Computed values

MnAs₂O₆ in P3̄1m
functional: MS2
largest spin moment on one atom: 4.590 μB

RbKCo₂F₆ in P4/mmm
functional: r2SCAN
largest spin moment on one atom: 2.730 μB

MnGa₂O₄ in Fd3̄m
functional: PBEsol
remark: not the ground state
largest spin moment on one atom: 4.371 μB
measured: ordered moment = 3.6 μB (spinel, for Mn, Mn2+ on tetrahedral A sites, neutron diffraction)

CoBr₂, freestanding sheet, using the CoCl₂ cell parameters
functional: r2SCAN
largest spin moment on one atom: 2.566 μB

Cr₅Pd₁₅C in P4/mmm
functional: PBE
largest spin moment on one atom: 3.410 μB

CsBaMnO₃ in Cmce
functional: PBE+U
largest spin moment on one atom: 3.830 μB

CuCrSnS4 in Imma
functional: PBE
largest spin moment on one atom: 3.015 μB

NiCu in Fdd2
functional: PBEsol
largest spin moment on one atom: 0.202 μB
energy relative to the P-6m2 order: 14.80 meV/atom

Ba2V2O7 in Cmcm
functional: PBE+U
largest spin moment on one atom: 0.000 μB

Mn₂Cu₉Bi₃ in Amm2
functional: PBE
largest spin moment on one atom: 3.750 μB

CrVO4-type FeVO₄
functional: PBE+U
largest spin moment on one atom: 4.310 μB
measured: FeVO4 (P-1): ordered moment = 4.51 μB (for Fe, the largest of three sites, along the ellipse's major axis, at 2 K, by neutron diffraction)

EuSc₂PdSi₃ in Pnma
functional: PBE+U
largest spin moment on one atom: 6.730 μB

CoNi₃O₄ in P2/m, -1.5% strain applied along the [100] axis
functional: PBEsol
largest spin moment on one atom: 2.296 μB
energy relative to the unstrained cell: 1.039 meV/atom
uniaxial stress, positive in tension: -2.307 GPa

MnZnSb₂O₇ in C2
functional: LDA
largest spin moment on one atom: 4.650 μB

Hf₃VO₈ in Pmmm
functional: PBE
largest spin moment on one atom: 1.077 μB

MoO₂ in Fm3̄m
functional: PBE
largest spin moment on one atom: 2.257 μB

H₄CuO₂Cl₂ in C2/m
functional: rSCAN
remark: not the ground state
largest spin moment on one atom: 0.678 μB

Mo₃VTe₈ in P6̄m2
functional: PBE
largest spin moment on one atom: 0.883 μB

EuLaZn₅Sn in Cmcm
functional: PBE+U
largest spin moment on one atom: 6.740 μB

orthorhombic YCrO₃
functional: r2SCAN
largest spin moment on one atom: 2.790 μB
measured: ordered moment = 3 μB (orthorhombic perovskite, for Cr, neutron diffraction)

MoCrSi₂ in P2₁
functional: revPBE
remark: doubtful
largest spin moment on one atom: 0.803 μB

AgCuVO3 in Pnna
functional: PBE+U
largest spin moment on one atom: 1.260 μB

ordered MnSe₀.₅Te₀.₅ in P6̄m2
functional: r2SCAN
largest spin moment on one atom: 4.299 μB

HgMnS2 in P3m1, on the lattice of CdMnS2
functional: PBEsol
largest spin moment on one atom: 4.312 μB